formula, space group, case, measured, functional, remark, result
Al8P3As5, Cm, Cm order with 46% unlike pairs, -, GGA-PBE, doubtful, mean electron mass 0.33 electron masses
Ti3HfCP3, R3m, -, -, PET-OMat-S (machine-learned potential), -, volume 14.7 Å³ per atom
Mg2SnGeO6, R3, -, -, GGA-PBE, -, volume 11.1 Å³ per atom
PtPdGeSi, P4mm, -, -, GGA-PBEsol, -, density 11.20 g/cm³; mean distance to the nearest neighbour 2.469 Å; lattice constant a 3.457 Å; lattice constant c 4.989 Å; mean distance from the Pd site to its 6 nearest neighbours 2.551 Å
Fe2Co4InAl, R-3m, -, -, r²SCAN+rVV10, doubtful, density of states within about 0.2 eV of the Fermi level 0.379 states/eV per atom; spin polarisation near the Fermi level -7.79 %
platinum dialuminide (PtAl2), Fm-3m, on the lattice of PtIn2, -, PET-MAD-S 1.6 (machine-learned potential), -, lowest optical phonon at the zone centre (negative if imaginary) 127.4 cm⁻¹
Co2Pd, P-3m1, -, -, GGA-PBE, -, volume 12.6 Å³ per atom
K3BaSe2Br, P4/mmm, -, -, GGA-PBEsol, doubtful, hole mass (harmonic mean over directions) 0.523 m_e
NaLa4MnO8, Cmmm, -, -, r²SCAN, -, largest spin moment on one atom 3.590 μB
InGa4AlAs6, P3m1, -1.5% uniaxial strain along [0001], -, PET-OMat-S (machine-learned potential), -, volume 24.5 Å³ per atom
ordered Ge0.5Si0.5C, R3m, -, -, r²SCAN+rVV10, -, theoretical smallest direct gap 1.511 eV
PbHgS2, P3m1, -, -, GGA-PBE, doubtful: the cell is unstable against strain in DFT, elastic constant C11 50.95 GPa; elastic constant C12 29.72 GPa; elastic constant C13 25.80 GPa; elastic constant C33 44.67 GPa; elastic constant C44 -11.68 GPa
ordered W0.75Mo0.25O3, P4, +2% uniaxial strain along [001], -, GGA-PBEsol, -, volume 13.7 Å³ per atom
Hf3TiS3Se5, P3m1, -, -, PBE+D3(BJ), -, volume 22.4 Å³ per atom
RuPdGe2, Pmn21, +0.75% biaxial strain in the (100) plane, -, PET-OMat-S (machine-learned potential), -, volume 15.8 Å³ per atom
Nd3Ni2Si3, Cmcm, -, -, GGA-PBE, -, volume 20.2 Å³ per atom
antimony(V) oxide (Sb2O5), P2_1/c, +1.6% biaxial strain in the (100) plane, -, LDA, -, theoretical smallest direct gap 0.229 eV
magnesium silicon arsenide (MgSiAs2), Pna2_1, -, -, MACE-MPA-0 (machine-learned potential), -, volume 24.3 Å³ per atom
CuTiPSb, P3m1, at 2 GPa, -, GGA-PBEsol, -, density of states within about 0.2 eV of the Fermi level 0.398 states/eV per atom; mean Fermi velocity 5.560 10⁵ m/s
Co3Ni3Cd2C2, Pmmm, -, -, GGA-PBE, -, lattice constant a 3.778 Å; lattice constant b 3.908 Å; lattice constant c 7.682 Å; density 8.810 g/cm³; mean distance to the nearest neighbour 2.069 Å
B2 CoGa, Pm-3m, -, volume 11.92 Å³/atom (diffraction), GGA-PBEsol, -, volume 11.6 Å³ per atom
lead(II) fluoride (PbF2), P4_12_12, -, "PbF2 (cubic, Fm-3m): band gap 5.0 eV", HSE06@PBE, -, theoretical smallest direct gap 5.495 eV
In2GeSiO7, Cm, -, -, GGA-PBE, -, theoretical band gap 2.57 eV
YSc2InN4, Pmm2, -1% biaxial strain in the (001) plane, -, rSCAN, -, "hole mass (harmonic mean over directions) 0.468 m_e; energy relative to the unstrained cell 3.592 meV/atom; mean in-plane stress, positive in tension -4.334 GPa"